Calculated properties

Formula	Symmetry	System	Functional	Remark	Result	measured
Mn6O	P-31m	-	r2SCAN+SOC	-	density of electronic states g(E) within roughly 0.2 eV on either side of the Fermi level 1.031 states/eV per atom	-
cubic CaSiO3 perovskite	Pm-3m	-1.5% uniaxial strain along [001]	HSE06	-	theoretical direct band gap 7.000 eV; hole effective mass m_h* harmonically averaged over directions 0.864 mₑ; E(ε) − E(0) 2.008 meV atom⁻¹; uniaxial stress σ (positive in tension) -4.604 GPa	-
Fe2Co3Pt2Ni	Amm2	-	EAM (force field)	doubtful: it relaxed to a cell whose proportions differ from the given one's by over 8%; without LO-TO splitting	highest phonon wavenumber at q = 0 (without LO–TO splitting) 328 cm⁻¹	-
L12 TiPd3	-	+1.2% (111) biaxial strain	TPSS	doubtful: the average over energy may be far from the value at the Fermi level itself, and can even change the other way	density of electronic states g(E) within roughly 0.2 eV on either side of the Fermi level 0.590 states/eV per atom; ⟨v_F⟩ 2.034 10⁵ m/s	-
PdCu2Zn2	R-3m	at the lattice parameters of PdAu2Zn2	PBEsol	-	reflectance R at λ = 589 nm 64.79 %; refractive index n (λ = 589 nm) 1.369; optical extinction coefficient at a wavelength of 589 nm 3.153; refractive index n (λ = 193 nm) 1.163; optical extinction coefficient at a wavelength of 193 nm 1.679	-
Sr2ScRuO6	P4/mmm	P4/mmm order with 67% unlike pairs	r2SCAN	-	ρ_calc 5.435 g cm⁻³; mean nearest-neighbor separation 2.122 Å	-
KAlSeTe	P2221	-	PET-OMat-S (machine-learned potential)	-	mean atomic volume 34 Å³/atom	-
Ruddlesden-Popper Sr2SnO4	I4/mmm	-	HSE06	-	theoretical E_gap 4.5 eV	Sr2SnO4 (Cmce): optical gap = 4.6 eV (roughly, at an unstated temperature, by optical absorption)
TaPt5	P4/mmm	-	r2SCAN	-	mean atomic volume 16 Å³/atom	-
FeCoSe	P-3m1	-	rev-vdW-DF2	-	mean atomic volume 15 Å³/atom	-
V4Pd4AgAu3	C2	-0.5% (001) biaxial strain	PBEsol	doubtful	net spin moment 0.0 μ_B/atom	-
In8O8Te3S	P4/mmm	-	MACE-MPA-0 (machine-learned potential)	without LO-TO splitting	highest phonon wavenumber at q = 0 (without LO–TO splitting) 572 cm⁻¹	-